Calculated properties

Q: What does DFT-PBEsol give for Pb3SiGe4 [P3m1, No. 156] (uniaxial [1-100] strain of +0.75%)?
A: The V/N is 28.8 Å³/atom.

Task: estimate the HSE06@PBE result for β-SbO2 [C2/c, No. 15].
Answer: theoretical min. direct gap 3.374 eV
In the lab, SbO2 (Pna21) shows a band gap of 3.26 eV (powder, UV-vis absorption at room temperature).

Task: estimate the GLLB-SC result for wurtzite AlN (uniaxial [0001] strain of +1%).
Answer: harmonic mean of the directional hole effective masses 0.688 m_0

Task: estimate the DFT-r2SCAN result for Ti4MoAl3 [Cm, No. 8] (-1% isotropic strain within the (100) plane).
Answer: V/N 15.9 Å³/atom